Calculated properties

r2SCAN0 predicts that ZrTi$_3$S$_6$O$_2$ (Amm2) has a theoretical E$_{gap}$ of 1.71 eV.
DFT (PBEsol) gives ZrTiB$_4$ (Immm) a theoretical E$_{gap}$ of 0.00 eV.
AM05 gives the (0 1 0) Ba$_2$GeSi surface (Amm2) (t$_{film}$ = 7.5 Å) a theoretical E$_{gap}$ of 0.00 eV.
DFT (PBE) predicts that HfMoO$_5$ (Pmn2$_1$) has a theoretical E$_{gap}$ of 0.79 eV.
DFT (PBEsol) gives CdHgTe$_2$ (Pmn2$_1$) a theoretical E$_{gap}$ of 0.00 eV.
HSE06@PBE gives lanarkite-type Pb$_2$MoO$_5$ a theoretical E$_{gap}$ of 4.19 eV. When Pb2MoO5 (C2/m) is measured, the band gap is 4.25 eV (single crystal, optical absorption edge).
DFT (PBEsol) gives the (1 0 0) ZrO$_2$ surface (Pca2$_1$) (t$_{film}$ = 7.9 Å) (remark: doubtful: the cells may differ in a second way, such as a distortion that only some of them made, so their differences needn't come from the stated change) a theoretical E$_{gap}$ of 3.59 eV. When bulk ZrO2 (phase not stated) is measured, the band gap is 5.8 eV (indirect).
DFT-LDA predicts that the (11-20) MgSnN$_2$ surface (R3m) (t$_{film}$ = 10.1 Å) has a theoretical E$_{gap}$ of 0.19 eV. When bulk MgSnN2 (alloy, Fm-3m) is measured, the band gap is 2.3 eV.
HSE06+D3(BJ) predicts that Zn2Cd2Se2STe (Pmm2) has a theoretical E$_{gap}$ of 1.60 eV.
DFT-LDA predicts that InGaS$_2$ (R3m) has a theoretical E$_{gap}$ of 0.74 eV.
PBE+D3 gives the (10-10) Zn$_2$SSe surface (P6$_3$mc) (t$_{film}$ = 3.4 Å) a theoretical E$_{gap}$ of 2.23 eV.
DFT (PBEsol) predicts that Na$_2$CoAlO$_4$ (C2/m) (remark: doubtful) has a theoretical E$_{gap}$ of 1.08 eV.
HSE06@PBE predicts that SiO$_2$ (P2$_1$) has a theoretical E$_{gap}$ of 7.42 eV. Measurements on SiO2 (phase not stated) find a band gap of 9.1 eV (298 K).
HSE06 hybrid DFT gives the (11-20) In$_2$AsSb surface (P3m1) (t$_{film}$ = 6.8 Å) a theoretical E$_{gap}$ of 1.33 eV. Measurements on InAs0.50Sb0.50 (alloy, zinc blende, F-43m) find a band gap of 0.11 eV (film, 5 K, magneto-infrared transmission).
HSE06@PBE gives the (1 0 0) Cd$_2$ZnS$_2$Se surface (I-4m2) (t$_{film}$ = 8.1 Å) a theoretical E$_{gap}$ of 2.44 eV.
HSE06@PBE predicts that the (111) surface of diamond cubic Si (Fd-3m) (9.4 Å film, hydrogen-capped) has a theoretical E$_{gap}$ of 1.72 eV. In experiments on bulk Si (Fd-3m), the band gap is 1.11 eV (indirect).
HSE06 hybrid DFT gives the (1 1 0) CuSi$_2$N$_3$ surface (Cmc2$_1$) (t$_{film}$ = 9.5 Å) a theoretical E$_{gap}$ of 3.51 eV.
DFT-LDA gives AgCu$_6$ (C2/m) a theoretical E$_{gap}$ of 0.00 eV.
HSE06@PBE predicts that the (0 1 0) alpha-SnS surface (t$_{film}$ = 6.0 Å) has a theoretical E$_{gap}$ of 1.32 eV. When bulk SnS (Pnma) is measured, the band gap is 1.08 eV (300 K, optical absorption).
r2SCAN meta-GGA gives the (0001) C40 CrSi$_2$ surface (P6$_2$22) (t$_{film}$ = 6.3 Å) a theoretical E$_{gap}$ of 0.00 eV. In the lab, bulk CrSi2 (hexagonal C40, P6222) shows a band gap of 0.4 eV (quoted from earlier experiments).
r2SCAN meta-GGA predicts that ScInGe$_2$O$_7$ (C2) has a theoretical E$_{gap}$ of 3.35 eV.
vdW-DF gives the (11-20) CdZn$_2$S$_2$Se surface (P3m1) (t$_{film}$ = 3.9 Å) a theoretical E$_{gap}$ of 2.75 eV.
DFT (PBEsol) gives a (110)-cut slab of Sn (approx. thickness 10 Å, Ge instead of the outermost Sn) a theoretical E$_{gap}$ of 0.00 eV.
DFT-LDA gives the (001) surface of gamma-SnF2 (P41212) (10.2 Å film) a theoretical E$_{gap}$ of 2.81 eV.